Calculated properties

Ni$_{3}$B in Pnma / revPBE / a-axis lattice constant: 5.215 Å / length of lattice vector b: 6.680 Å / cell parameter along the c axis: 4.421 Å [measured: a = 5.222, b = 6.617, c = 4.392 Å (293 K, diffraction, on the paper's own axes)]
defect chalcopyrite HgIn$_{2}$Se$_{4}$ / vdW-DF2 / enthalpy of formation: -0.40 eV/atom
phenacite-type Li$_{2}$WO$_{4}$ / MS2 / enthalpy of formation: -2.27 eV/atom [measured: formation enthalpy -1603.7 kJ/mol (hexagonal, 298 K)]
Cs$_{2}$Hg$_{3}$S$_{4}$ in Ibam / r2SCANh / computed smallest direct band-gap energy E$_{g}$,dir: 2.90 eV [measured: band gap 2.81 eV (direct)]